## Cu2ZnGa (Pnma)
a learned potential, quasi-harmonic to first order, on a structure that the potential relaxed and DFT didn't results
mean linear thermal expansion at 300 K by a learned potential: 19.7 10⁻⁶/K
mean Grüneisen parameter at 300 K by a learned potential: 2.21
thermal pressure coefficient at 300 K by a learned potential: 6.73 MPa/K
thermal expansion along a at 300 K by a learned potential: 22.7 10⁻⁶/K
thermal expansion along b at 300 K by a learned potential: 15.0 10⁻⁶/K
thermal expansion along c at 300 K by a learned potential: 21.3 10⁻⁶/K

## KTcO3 (Pm-3m), wavelength: 633, thickness: 20
PBEsol, for the best-conducting or the mean polarisation results
energy of the lowest plasmon for the best-conducting or the mean polarisation: 2.07 eV

## ZrOsTe (F-43m)
DFT-PBE results
magnetic moment: 0.00 μB/atom

## PbZr2GeO8 (I-42m)
DFT-r2SCAN results
electronic permittivity: 5.49
lowest optical vibration: 133 cm⁻¹
highest vibration at Γ, with the longitudinal shift: 759 cm⁻¹
largest principal refractive index: 2.36
largest principal Born charge of Zr: 5.81 e

## BaTaTe3 (P63/mmc)
r2SCAN+rVV10 results
field gradient Vzz at Ta: -25.13 10²¹ V/m²
asymmetry η of the gradient at Ta: 0.00
frequency of ¹⁸¹Ta's highest NQR line: 412.8 MHz
quadrupole coupling of ¹⁸¹Ta: 1926.4 MHz

## Ga3As2SCl (R3m)
vdW-DF3-opt2 results
volume: 23.6 Å³/atom

## TiNbAu (P4/nmm)
DFT-r2SCAN results
density: 10.85 g/cm³
energy above competing phases: 8 meV/atom
cohesive energy: 5.16 eV/atom
states at Fermi level: 0.87 per eV per atom

## RaHfS3 (I4/mcm)
r2SCAN, of the electrons alone, at long wavelengths results
refractive index: 2.776
birefringence: 0.016

## PbP2O6 (C2)
DFT-r2SCAN results
volume: 15.9 Å³/atom
measured: PbP2O6 (P21/c): volume 13.91 Å³/atom (diffraction)

## strontium metaplumbate (R3c)
DFT-r2SCAN results
calculated band gap: 0.88 eV
measured: SrPbO3 (Pnma): band gap 1.76 eV (optical)

## Na2MgPb (P63/mmc)
DFT-HSE06 results
calculated band gap: 0.00 eV
measured: band gap 0 eV (metallic, no gap)

## BaBi (Cmmm)
r2SCAN+rVV10 results
volume: 37.9 Å³/atom

## ThAu2Al2 (I4/mmm)
DFT-r2SCAN results
formation energy: -0.74 eV/atom

## zinc-blende ZnSe (F-43m)
DFT-r2SCAN results
shear modulus: 30 GPa
Young's modulus: 78 GPa
measured: shear modulus 29.1 GPa, Young's modulus 67 GPa (polycrystal, standard CVD)

## Re4Se3S5 (P1)
r2SCAN+rVV10 results
magnetic moment: 0.00 μB/atom

## Y2UO6 (Immm)
DFT-HSE06 results
calculated least direct gap: 3.21 eV